[r2SCAN+U] Ag2FeO12P3Zn2 (space group P21): net magnetization = 0.00 Bohr magnetons per atom
[r²SCAN] ordered Na0.5Li0.5Si (space group C2/c): theoretical E_g = 0.73 eV
[the bands' velocities (r2SCAN, with PBEsol's spin-orbit correction)] Lu3NiC4 (space group Immm), spin-orbit: if heavy: unscreened free-carrier plasma energy (r2SCAN meta-GGA, any SOC correction included) = 2.72 eV
[r2SCAN+U] CsNiO2 (space group Cmce): volumetric mass density = 4.92 g/cm3
[Meep, on r2SCAN] Os2RuSnTa2TiW3 (space group P4/nmm): polarization contrast ratio of the wire grid at a wavelength of 248 nm = 35.4 dB, transmittance of the wire-grid polarizer at 248 nm = 48 %
[r2SCAN+U] (11-2) Cu5O12Rb5 surface (space group C2/m): γ_surf = 0.18 J m-2
[r2SCAN+U, with PBEsol+U's ε∞] Mn2NbP12 (space group C2/c): low-frequency dielectric constant = 22.5
[Boltzmann equation in PET-MAD, on a structure that the potential relaxed and DFT didn't] TiSnO4 (space group I41md), temperature: 300: proportion of lattice thermal conductivity due to interband phonon tunnelling at 300 K (Boltzmann transport, machine-learned interatomic potential) = 16.00 %, 4-phonon scattering normalised by total scattering for heat-transporting modes at 300 K (phonon Boltzmann equation, MLFF) = 21.0 %, thermal-conductivity-weighted median phonon mean free path at 300 K from the BTE with a machine-learning interatomic potential = 7.5 nm, MLIP lattice thermal conductivity in the a direction at 300 K from the phonon BTE = 4.53 W/m·K, lattice thermal conductivity κ_b at 300 K from BTE calculations with an ML potential = 4.53 W/m·K, phonon thermal conductivity along the c axis at 300 K from the BTE with an ML potential = 6.36 W/m·K
[DD-RSH-CAM] K2NiP2 (space group Cmcm): theoretical E_g = 2.60 eV
[r2SCANh] rhombohedral potassium niobium oxide (space group R3m): theoretical smallest direct band-gap energy E_g,dir = 4.52 eV, volumetric mass density = 4.63 g/cm3, energy above the convex hull of competing phases = -94 meV/atom; vs expt.: KNbO3 (distorted perovskite, Amm2): density = 4.62 g/cm³
[r2SCAN+U] LiNiO2 (space group P21/c): E_f = -1.49 eV/atom; vs expt.: LiNiO2 (R-3m): formation enthalpy = -593.2 kJ/mol (powder, 298 K, high-temperature oxide melt drop solution calorimetry)
[r²SCAN] Be4Se5Zn (space group I-4): E_f = -0.91 eV/atom
[r²SCAN] IrZnAs (space group C2/m): net magnetization = 0.00 Bohr magnetons per atom
[r²SCAN] C5Ti2V3 (space group R-3m): r2SCAN pairing gap variation over the Fermi surface, with spin-orbit correction if any = 78 %, defect-free London length λ_L calculated with r2SCAN, including the spin-orbit correction if any = 63 nm, clean-limit coherence length (r2SCAN, with any SOC correction) = 42 nm, electron–phonon coupling constant times mean square phonon energy (r2SCAN, including any spin–orbit correction) = 1229 meV², logarithmic average phonon frequency ω_log in r2SCAN, including any spin-orbit correction = 32.6 meV
[HSE06] AlCsO4Ti (space group Pna21): theoretical E_g = 6.37 eV
[r²SCAN] Mg2AlTaN4 (space group Pmn21), (230) surface: γ_surf = 1.56 J m-2
[r2SCAN+rVV10] GeIrSe (space group P21/c): cell volume per atom = 17.8 Å³ per atom
[linear response in r2SCAN] niobium digermanide (space group Pnma): dimensionless e-ph coupling constant = 0.63; vs expt.: NbGe2 (P6422): electron–phonon coupling constant = 0.51 (single crystal, by McMillan's formula, inverted McMillan equation)
[r2SCAN, from the optical spectrum] Pd2Si (space group P-62m), wavelength: 633, thickness: 10: intraband plasma frequency = 4.51 eV; vs expt.: plasma energy = 2.8 eV (Drude fit to optical constants)
[HSE06] AgAl2CuTe4 (space group I-42m): theoretical E_g = 1.49 eV
[r²SCAN] Al8Co2KSi (space group Cmmm): room-temperature resistivity = 12.3 μΩ cm
[r2SCAN+rVV10] AlPSi2 (space group R3m): B_0 = 93 GPa
[r2SCAN+D4] F4N3Y5 (space group I4/mmm): net magnetization = 0.00 Bohr magnetons per atom
[r2SCANh] O3SnZr (space group R-3): theoretical smallest direct band-gap energy E_g,dir = 4.05 eV, volumetric mass density = 4.71 g/cm3